{"compound": "K6Si2O7", "space_group": "P21/c", "system": "+1.5% biaxial strain in the (100) plane", "method": "CHGNet 0.3.0+D3(BJ) (machine-learned potential)", "total energy per atom referenced to zero strain [meV per atom]": 1.601, "⟨σ∥⟩ (tension positive) [GPa]": 0.988}
{"compound": "SnSiO4", "space_group": "Pmn21", "method": "PBE+D3", "calculated Eg [eV]": 1.7}
{"compound": "monoclinic LiVO3", "space_group": "C2/c", "system": "+3% uniaxial strain along [001]", "method": "DFT (PBEsol)", "maximum first-shell bond length around lithium [Å]": 2.323, "average transverse strain [%]": -1.052}
{"compound": "tetragonal ZrSnTe", "space_group": "#129", "method": "DFT-LDA", "cell volume per atom [Å^3/atom]": 23}
{"compound": "orthorhombic MnFePtNi", "space_group": "#25", "system": "biaxially strained by +2% in the (010) plane", "method": "DFT (PBE)", "remark": "doubtful", "net magnetization [μB per atom]": 0.0}
{"compound": "orthorhombic Ga2AlPAs2", "space_group": "#44", "system": "uniaxial strain ∥ [001]: +2.4%", "method": "GW (G₀W₀@PBE)", "calculated Eg [eV]": 1.8}
{"compound": "AgPbAs", "space_group": "P42/mmc", "method": "DFT (PBEsol)", "cell volume per atom [Å^3/atom]": 27}
{"compound": "rhombohedral YIn2GaO6", "space_group": "#146", "system": "uniaxially strained by +2% along [1-100], zero transverse strain", "method": "DFT (PBE)", "remark": "doubtful", "harmonic mean of the directional hole effective masses [m_e]": 1.915}
{"compound": "hexagonal NaLiO", "space_group": "#194", "method": "DFT (PBE)", "cell volume per atom [Å^3/atom]": 11}
{"compound": "hexagonal MoReSe4", "space_group": "#187", "method": "rev-vdW-DF2", "cell volume per atom [Å^3/atom]": 20}
{"compound": "monoclinic TiTaC2", "space_group": "#10", "method": "DFT (PBEsol)", "electronic density of states near the Fermi level (within about 0.4 eV) [states/eV per atom]": 0.285}
{"compound": "trigonal HfTiNbN3", "space_group": "#164", "method": "r2SCAN meta-GGA", "electronic density of states near the Fermi level (within about 0.4 eV) [states/eV per atom]": 0.387}
{"compound": "ZrTi2GeO8", "space_group": "P2", "system": "+1.5% uniaxial strain along [010]", "method": "HSE06 hybrid DFT", "calculated minimum vertical band gap [eV]": 4.222}
{"compound": "GeO2", "space_group": "P41212", "expt.": "GeO2 (rutile, P42/mnm): band gap 4.68 eV (10 K, optical absorption)", "method": "r2SCAN meta-GGA", "calculated minimum vertical band gap [eV]": 3.942}
{"compound": "cubic calcium zirconium trioxide", "space_group": "#221", "expt.": "volume 12.99 Å³/atom (diffraction)", "method": "DFT (PBE)", "cell volume per atom [Å^3/atom]": 14}
{"compound": "tetragonal Zn3Bi", "space_group": "#139", "method": "DFT (PBE)", "cell volume per atom [Å^3/atom]": 21}